formula  space group  system  expt.  functional  remark  result
ordered In0.5Ga0.5AlO3  No. 146  Zn(Ga) center, 1 out of 4  -  DFT-PBEsol  doubtful  net spin magnetic moment per cell 1 μ_B
Ga3PAsSb(11-20) slab  No. 156  thickness t = 8.1 Å  -  DFT-PBEsol  -  γ_surf 0.58 J m-2
ordered Si0.5Sn0.5(100) slab  No. 51  H-capped slab of thickness 16.6 Å  -  DFT-HSE06  -  calculated min. direct gap 1.413 eV
zinc-blende CdO(110) slab  -  thickness t = 9.0 Å  -  PBE+D3  -  VBM depth below vacuum 5.66 eV
wurtzite CdSe  No. 186  -  formation enthalpy -136 kJ/mol (α (hexagonal), 298 K)  DFT (LDA)  doubtful: it includes the strain energy of another functional's geometry  formation enthalpy -0.53 eV atom⁻¹
RbReO4  C2/c  -  -  HSEsol  doubtful: the result may owe much to the strain of another method's geometry  calculated largest gap near EF 5.452 eV; calculated electronic gap between occupied and empty levels 5.452 eV
Cd2ZrO4  No. 227  Vac(O)^{×} center, 28-atom supercell  -  HSE06@PBE  -  calculated largest gap near EF 2.368 eV; calculated electronic gap between occupied and empty levels 2.368 eV
ordered W0.5Mo0.5Se1.5S0.5  No. 156  -  -  r2SCAN+D3(BJ)  -  Hill-averaged shear modulus GH 39.19 GPa; E_VRH 94.88 GPa; energy relative to the composition-weighted average of WMoSe4 and WMoS4 in their P-6m2 forms 14.89 meV per atom; Poisson's ratio (Hill) 0.211
In2Ga3AlN6  No. 6  -  -  DFT-PBE  -  calculated largest gap near EF 0.557 eV; calculated electronic gap between occupied and empty levels 0.557 eV
Mo2CrN3  No. 155  -  -  DFT-PBE  -  electronic density of states near the Fermi level (within about 0.4 eV) 0.627 states/eV per atom
CrGe2S3  No. 71  -  -  DFT-r2SCAN  -  net magnetic moment μ 0.67 μ_B/atom
TiCrN2  No. 174  -  -  PET-OMat-S (machine-learned potential)  -  cell volume per atom 9.6 Å3/atom
L12 Ni3Fe(111) slab  -  thickness t = 8.2 Å  -  DFT (LDA)  -  largest local spin magnetic moment μ_spin 2.854 μ_B
SnO  -  In substituting for Sn in a sheet, 12.5% In  -  DFT-PBEsol  -  distance between the outermost atomic planes 2.387 Å; mean distance between the dopant and its 4 nearest neighbours 2.219 Å; areal strain based on area per atom 1.150 %
zinc-blende CuCl  No. 216  -  band gap 3.4 eV  DFT (LDA)  -  calculated min. direct gap 0.387 eV
CaZn2Sb2  P-3m1  Ag substituting for Ca, 1 in 6  -  PET-OMAD-S (machine-learned potential)  -  substitutional energy 3.09 eV
ordered KMgSb0.25As0.75  No. 107  -  -  DFT-PBEsol  doubtful  mean electronic dielectric constant ε∞ 7.162; directionally averaged long-wavelength refractive index 2.676
NaNO2  Imm2  -  optical gap 3.22 eV (77 K, optical absorption onset)  HSE06@PBE  -  calculated VBM–CBM gap 4.35 eV
CaH4CdO4  No. 10  -  -  HSE06@PBE  -  calculated VBM–CBM gap 4.26 eV
NiAg(11-20) slab  No. 187  thickness t = 6.8 Å  -  DFT-PBE  doubtful  degree of spin polarisation around EF -68.97 %
TaMo(010) slab  No. 65  thickness t = 7.0 Å  -  DFT (LDA)  doubtful: it includes the strain energy of another functional's geometry  γ_surf 3.06 J m-2
Ta3MoSe5S3  -  sheet  -  DFT-PBEsol  -  work function 5.60 eV
ordered NiAs0.5Sb0.5  No. 187  Vac(As)^{×} center, 32-atom supercell, elemental reference states  -  PET-OMat-S (machine-learned potential)  -  formation enthalpy 1.42 eV
rutile GeO2(100) slab  -  thickness t = 4.4 Å  -  DFT-PBEsol  -  γ_surf 1.07 J m-2
ordered Mg0.5Zn0.5Se  No. 115  -  -  DFT-PBEsol  -  cell volume per atom 24.2 Å3/atom
1T-SnSe2  P-3m1  sheet, 1 layer  -  r2SCAN+rVV10  -  VBM depth below vacuum 6.30 eV
WSeTe  R3m  -  -  DFT (LDA)  -  cell volume per atom 22.0 Å3/atom
CdAlInTe4  No. 82  -  -  PBEsol+D3(BJ)  -  calculated VBM–CBM gap 1.05 eV
ordered Ge0.75Si0.25  No. 156  Vac(Ge)^{×} center (site 4 of 9), 36-atom supercell  -  DFT-PBEsol  doubtful: the moment doesn't fit the electron count, so bands are partly filled on this k-mesh  net spin magnetic moment per cell 0.545 μ_B; largest local spin magnetic moment μ_spin 0.125 μ_B
ZrO2(100) slab  No. 29  thickness t = 10.5 Å  bulk ZrO2 (phase not stated): band gap 5.8 eV (indirect)  HSE06@PBE  -  calculated VBM–CBM gap 5.45 eV
marcasite-type CuSe2(100) slab  -  thickness t = 10.0 Å  -  r2SCAN+rVV10  doubtful: it includes the strain energy of another functional's geometry  γ_surf 0.65 J m-2
NbTi3O8  No. 65  Vac(O)^{×} center (site 3 of 3), 24-atom supercell, elemental reference states  -  SevenNet-0 (machine-learned potential)  -  formation enthalpy 4.85 eV